Simulation summary

GFN1-xTB (tight binding) predicts that WMoS$_3$Se (Cm, No. 8) (ε$_{biax}$ = -1.5% in the (100) plane) (remark: doubtful: it relaxed to a cell whose proportions differ from the given one's by over 8%) has a CBM effective mass of 1.01 m₀. vdW-DF-cx predicts that Sn$_2$AsI (R$\bar{3}$m, No. 166) (at 3 GPa) has a calculated band gap E$_g$ of 0.00 eV. r2SCAN meta-GGA gives Li$_5$PS$_4$Cl$_2$ (Amm2, No. 38) (ε$_{biax}$ = -1% in the (001) plane) a calculated band gap E$_g$ of 3.13 eV. DFT (PBE) predicts that Mg$_6$SSe$_5$ (Cm, No. 8) has a ΔE$_f$ of -1.29 eV per atom. PW91 predicts that hcp Mg (P63/mmc) (at 1.5 GPa) has a volume per atom of 22.0 Å^3/atom. Measurements on Mg (P63/mmc) at ambient pressure find a volume of 23.24 Å³/atom (diffraction). SevenNet-l3i5 (machine-learned potential) predicts that In2Ga3AlSb6 (Cm) has a ΔE$_f$ of -0.13 eV per atom. PET-MAD-S 1.6 (machine-learned potential) predicts that ScInN2 (P3m1) has a volume per atom of 15.0 Å^3/atom. DFT (PBE) gives Na$_3$MnIn$_2$ (Fd$\bar{3}$m, No. 227) a volume per atom of 26.4 Å^3/atom. r2SCAN meta-GGA gives TaNbMo$_2$P$_4$ (Pmm2, No. 25) a volume per atom of 15.1 Å^3/atom. DFT (PBEsol) predicts that Cd3P2 (Pn-3m) has a volume per atom of 23.0 Å^3/atom. When it is measured, the volume is 22.25 Å³/atom (diffraction). MACE-MPA-0 (machine-learned potential) gives a sheet of MoTe2 (+1.2% uniaxial strain along a shortest lattice vector) (remark: without LO-TO splitting) a highest phonon wavenumber at q = 0 (without LO–TO splitting) of 268 cm-1. DFT-LDA gives hexagonal K$_3$Sb a bulk modulus of 17 GPa. DFT (PBEsol) gives TiSi (Cmmm, No. 65) (ε$_{biax}$ = +1.6% in the (010) plane) a near-Fermi-level density of states (DOS, window half-width ≈ 0.2 eV) of 0.516 states/eV per atom, a strain energy per atom of 4.290 meV/atom and an average in-plane stress (σ$_{xx}$ + σ$_{yy}$)/2 (tensile > 0) of 2.701 GPa. DFT (PBE) gives ScPb2NbO6 (P4/mmm) (remark: doubtful) a CBM effective mass of 0.44 m₀. MACE-MPA-0+D3(BJ) (machine-learned potential) predicts that ScInYN$_3$ (P$\bar{3}$m1, No. 164) (ε$_{biax}$ = +0.75% in the (0001) plane) has a volume per atom of 13.0 Å^3/atom. GFN1-xTB (tight binding) gives anatase TiO$_2$ (I4$_1$/amd, No. 141) an energy relative to the Pbca phase of 70.89 meV/atom. DFT (PBEsol) gives RhCuAl (Fmmm, No. 69) a volume per atom of 13.5 Å^3/atom. DFT (PBE) predicts that rock-salt CsCl (+1% strain applied along the [111] axis) (remark: without LO-TO splitting) has a highest phonon wavenumber at q = 0 (without LO–TO splitting) of 86 cm-1. Experiment gives CsCl (Pm-3m) a highest zone-centre phonon of 101 cm⁻¹ (film, far-infrared transmission). MACE-MPA-0 (machine-learned potential) predicts that Mo$_3$Fe$_3$Ga$_2$C$_2$ (P$\bar{4}$m2, No. 115) has a frequency of the lowest Γ-point optical mode (negative values denote imaginary frequencies) of 74.84 cm-1. r2SCAN meta-GGA predicts that Ba2ZrTiO6 (Pmm2) has a volume per atom of 14.0 Å^3/atom. r²SCAN+SOC predicts that anti-NiAs-type NbN (remark: doubtful: it includes the strain energy of another functional's geometry) has an energy relative to the WC-type phase of 22.77 meV/atom. DFT (PBEsol) gives Fe$_2$Ni (C2/m, No. 12) a ΔE$_f$ of 0.03 eV per atom. SevenNet-0 (machine-learned potential) predicts that AuIn$_2$ (I4/mmm, No. 139) has a ΔE$_f$ of -0.10 eV per atom. Measurements on AuIn2 (Fm-3m) find a formation enthalpy of -18 kcal/mol (298.15 K). DFT (PBE) predicts that Ga$_5$AlN$_5$P (Cm, No. 8) (-0.5% strain applied along the [010] axis) has a longest N–X distance (X = first-shell neighbor) of 2.089 Å and an average Poisson strain of 0.112 %. PET-OMat-S (machine-learned potential) gives MnPtNi$_2$ (Cmmm, No. 65) (remark: not the ground state) a frequency of the lowest Γ-point optical mode (negative values denote imaginary frequencies) of 95.18 cm-1. DFT (PBEsol) predicts that CaTiAsCl (Pmm2, No. 25) has a mass per unit volume of 3.633 g/cm3, a nearest-neighbor distance averaged over all atoms of 2.519 Å, an a-axis lattice constant of 4.373 Å, a b of 5.097 Å, a lattice constant c of 4.067 Å and an average nearest-neighbor distance at the 4-coordinate Cl site of 2.542 Å. r²SCAN+SOC gives TiNbGe2 (Amm2) (+1.5% biaxial strain in the (100) plane) (remark: doubtful: it includes the strain energy of another functional's geometry) a strain energy per atom of -1.506 meV/atom. RPBE gives Ti$_2$PtAu (P4/mmm, No. 123) a near-Fermi-level density of states (DOS, window half-width ≈ 0.2 eV) of 1.328 states/eV per atom. WC gives Zr2W2C3 (R3m) (remark: doubtful: it includes the strain energy of another functional's geometry) a ΔE$_f$ of -0.55 eV per atom. PBE+D3 gives InGaAlSb3 (Imm2) a volume per atom of 31.7 Å^3/atom. PET-MAD-S 1.6 (machine-learned potential) gives M'-type YTaO$_4$ (ε$_{biax}$ = +1.2% in the (001) plane) a volume per atom of 12.4 Å^3/atom. In the lab, unstrained YTaO4 (P2/c) shows a volume of 12.21 Å³/atom (diffraction). DFT-LDA predicts that CrCl$_3$ (P3$_2$12, No. 153) has a calculated band gap E$_g$ of 1.36 eV. In experiments on CrCl3 (phase not stated), the band gap is 3.0 eV (bulk).